First-principles data

HSE06 hybrid DFT run on cubic spinel ZnGa2O4 (remark: of the electrons alone, at long wavelengths) finished: refractive index = 1.91, birefringence = 0.000 [experiment: refractive index = 1.91 (spectroscopic ellipsometry)]
r2SCAN meta-GGA run on B4C [Cm], on the r2SCAN+rVV10 structure (remark: of the electrons alone, at long wavelengths) finished: refractive index = 2.60, birefringence = 0.0395 [experiment: B4C (R-3m): refractive index = 3.19 (at 18500 nm)]
DFT-LDA run on orthorhombic Na2W2O7 [Cmce, no. 64] (remark: of the electrons alone, at long wavelengths) finished: refractive index = 1.84, birefringence = 0.226
r2SCAN meta-GGA run on zinc-blende ZnSe (remark: of the electrons alone, at long wavelengths) finished: refractive index = 2.53, birefringence = 0.000 [experiment: refractive index = 2.4 (mean value)]